Computed values

We ran HSE06@PBE on cubic TlAgK2F6 in Fm-3m and found that its theoretical minimum direct energy gap is 1.939 eV.
When cubic perovskite SnPbO3 in Pm-3m is calculated with PBE, the theoretical minimum direct energy gap is 1.946 eV. Experiment gives SnPbO3 (Fd-3m) a band gap of 2.8 eV (powder, UV-vis diffuse reflectance).